* Mn₂YBiO₆ [No. 146]: r2SCAN formation energy -2.32 eV/atom
* SrLaPSe [No. 160]: PET-MAD-S 1.6 (machine-learned potential) shear modulus (Hill average) 33.98 GPa, Young's modulus (Hill average) 83.64 GPa, elastic constant C11 98.51 GPa, elastic constant C12 26.74 GPa, elastic constant C13 33.05 GPa, elastic constant C33 83.48 GPa
* Li₂TeS₃ [No. 9]: PET-OMAD-S (machine-learned potential) (remark: without LO-TO splitting) highest zone-center phonon 340 cm-1 [experiment: Li2TeS3 (P21/c): highest zone-centre phonon = 364 cm⁻¹ (powder, FT-Raman spectroscopy)]
* CsKBrI [R3m], +1% uniaxial strain along [0001]: r2SCAN mean transverse strain -0.386 %
* Be₅Ti [No. 191]: WC+SOC density of states within about 0.2 eV of the Fermi level 0.326 states/eV per atom
* CaGaAlS₄ [No. 125]: HSE06 density 2.837 g/cm³, mean distance to the nearest neighbour 2.368 Å, lattice constant a 7.221 Å, lattice constant c 5.949 Å, mean distance from the Ca site to its 8 nearest neighbours 3.048 Å
* BaSr2I6 [R-3m]: rVV10 theoretical band gap 3.14 eV
* Ni2AuGa [P4/mmm], +1.2% biaxial strain in the (001) plane: PET-OMat-S (machine-learned potential) volume 13.5 Å³/atom
* NaMg₄PAs₂ [No. 123]: evGW0@r²SCAN theoretical smallest direct gap 1.973 eV
* MgGaAlO₄ [No. 160]: HSE06 theoretical band gap 4.83 eV
* InGa2AlAs4 [Amm2]: HSE06 theoretical smallest direct gap 1.214 eV
* CdZn₅STe₃Se₂ [No. 8]: PET-OMAD-S (machine-learned potential) transverse speed of sound in a polycrystal 2.054 km/s, elastic Debye temperature 232.7 K
* RuCoPbO₆ [No. 149], under 4 GPa: PBEsol magnetic moment 0.11 μB/atom
* BaNi₂Si₂N [No. 139]: r²SCAN+rVV10 formation energy -0.79 eV/atom
* La₂InGa₃Al₄ [No. 38], -0.8% [001] uniaxial strain: HSE06 density of states within about 0.2 eV of the Fermi level 0.447 states/eV per atom, energy relative to the unstrained cell 0.346 meV/atom, uniaxial stress, positive in tension -0.592 GPa
* FeAu7 [Fm-3m]: r2SCAN (remark: not the ground state) theoretical band gap 0.00 eV
* Al4As3Sb [Pmm2], at 1.5 GPa: PET-OMAD-S+D3(BJ) (machine-learned potential) volume 23.1 Å³/atom
* HfSnO₄ [No. 65], (100) in-plane biaxial strain of -2.25%: r2SCAN (remark: doubtful: two programs disagree under PBEsol) longest distance from O to its first shell of neighbours 2.075 Å
* Hf₂W₂N₃ [No. 44]: PBEsol elastic Debye temperature 434.8 K
* CsRbZn₂As₂ [No. 164]: PET-OMat-S (machine-learned potential) shear modulus (Hill average) 17.23 GPa, Young's modulus (Hill average) 42.60 GPa, elastic constant C11 71.64 GPa, elastic constant C12 19.00 GPa, elastic constant C13 9.10 GPa, elastic constant C33 38.66 GPa
* Zr2InN [R3m]: r2SCAN formation energy -1.21 eV/atom
* CsK₄CuO₂S [No. 123]: PBEsol elastic constant C33 66.74 GPa, elastic constant C44 6.38 GPa, Poisson's ratio (Hill average) 0.312, longitudinal speed of sound in a polycrystal 3.879 km/s, transverse speed of sound in a polycrystal 2.028 km/s, elastic Debye temperature 223.5 K
* CuGaAl [No. 216]: PBEsol bulk modulus 100 GPa
* Mg2Hg4Se5S [Cm], +1.5% biaxial strain in the (100) plane, other dimensions held: SevenNet-l3i5 (machine-learned potential) energy relative to the unstrained cell 3.735 meV/atom, mean in-plane stress, positive in tension 1.338 GPa